KAgCdS2 in P2/c, neutral Cd vacancy, 30-atom cell; r²SCANh; calculated largest gap near E$_F$ 2.594 eV; calculated electronic gap between occupied and empty levels 2.594 eV [measured: undoped KAgCdS2 (alloy, P-3m1): band gap = 1.92 eV (diffuse reflectance)]